[DFT (r2SCAN)] Ag2In2TeS3 (C2): mean atomic volume = 27 A^3/atom
[hybrid DFT (HSE06)] SrAgAlGa5 (P4mm): mean atomic volume = 21 A^3/atom
[DFT-PBEsol] ScNiPt4 (Cmmm): mean atomic volume = 16 A^3/atom
[DFT (r2SCAN)] FrPbBi (Imm2): mean atomic volume = 46 A^3/atom
[r2SCAN+D4] Bi2O2Se (bismuth oxyselenide) (C2/c): mean atomic volume = 20 A^3/atom; vs lab value: Bi2O2Se (I4/mmm): volume = 18.49 Å³/atom (diffraction)
[r2SCAN+rVV10] monoclinic La2MnNiO6: mean atomic volume = 11 A^3/atom
[PET-OMAD-S+D3(BJ) (machine-learned potential)] Na2Lu2S3O (C2) (remark: doubtful: the cell's symmetry or starting geometry may have kept it from a lower structure): mean atomic volume = 18 A^3/atom
[hybrid DFT (HSE06)] ordered Cs0.25Rb0.75SrSb (I4mm): mean atomic volume = 47 A^3/atom